Simulation summary

Ba4S3Cl2 [#166] by r2SCAN -> formation enthalpy -2.56 eV per atom
MgMoO3(SeO3) [#198] by HSE06 -> formation enthalpy -1.77 eV per atom
Pa3Os2RhP3 [#187] by r2SCAN -> formation enthalpy -1.07 eV per atom
Hg3S2Cl2 [#12] by r2SCAN -> formation enthalpy -0.52 eV per atom
Li4YAl8 [#139] by PBE -> formation enthalpy -0.21 eV per atom
Nb6Fe16Al4Si3 [#139] by r2SCAN -> formation enthalpy -0.18 eV per atom
RbPt2 [#65] by r2SCAN -> formation enthalpy -0.28 eV per atom
yttrium oxychloride [#198] by r2SCAN+rVV10 -> formation enthalpy -3.41 eV per atom [observed: YOCl (P4/nmm): formation enthalpy -1020 kJ/mol, or -3.53 eV/atom (powder, 298 K, oxide melt drop solution calorimetry)]
YNi3Si2 [#191] by r2SCAN -> formation enthalpy -0.72 eV per atom
RbFe2OCl5 [P-1] by r2SCAN+U -> formation enthalpy -1.45 eV per atom
MnSiB [#63], no spin by r2SCAN -> formation enthalpy 0.02 eV per atom
LiAlSeBr2 [C222] by r2SCAN -> formation enthalpy -1.38 eV per atom